Ti4W5 (space group I4/mmm), +3.6% uniaxial strain along [100] / PBEsol / N(E) within ~0.2 eV of E_F: 1.215 states/eV per atom / energy relative to the unstrained structure: 11.17 meV/atom / longitudinal stress in uniaxial tension (+) or compression (−): 6.449 GPa
NbW3Ni4Ge4 (space group Pm), +1.5% biaxial strain in the (001) plane / PBEsol / volume: 13.6 Å3/atom
HfSn2Se6 (space group R-3), -1% biaxial strain in the (0001) plane / HSE06+D3 / volume: 26.4 Å3/atom
Mn2Fe3Ga3 (space group Pmmm) / PBEsol / volume: 12.2 Å3/atom
CaH2O2 (space group P-3m1) / r2SCAN+rVV10 / bulk modulus K: 43 GPa [expt.: bulk modulus 31.6 GPa (single crystal, Brillouin scattering)]
rock-salt CsH (space group Fm-3m) / PBEsol+D3(BJ) / volume: 28.5 Å3/atom [expt.: volume 32.40 Å³/atom (diffraction)]
PbHg3S2Se2 (space group Fmm2) / PBEsol (remark: without LO-TO splitting) / maximum zone-center phonon frequency (no LO-TO splitting): 255 cm^-1
TaNbS2Te2 (space group P3m1) / r2SCAN+D3(BJ) / formation energy from the elements: -0.80 eV per atom
CaCd2S3 (space group C2/m), on the lattice of CaMg2S3 / HSE12 / bulk modulus K: 109 GPa
TaWAl10 (space group P312) / HSE06 / bulk modulus K: 128 GPa
Li3NbS2Se2 (space group Cmm2), +1.6% biaxial strain in the (100) plane / HSE06 / longest Nb bond length in the first coordination shell: 2.388 angstrom
β-CuCNS (space group P63mc), -4.5% uniaxial strain along [11-20] / CHGNet 0.3.0+D3(BJ) (machine-learned potential) / volume: 15.7 Å3/atom [expt.: unstrained CuCNS (Pbca): volume 16.53 Å³/atom (diffraction)]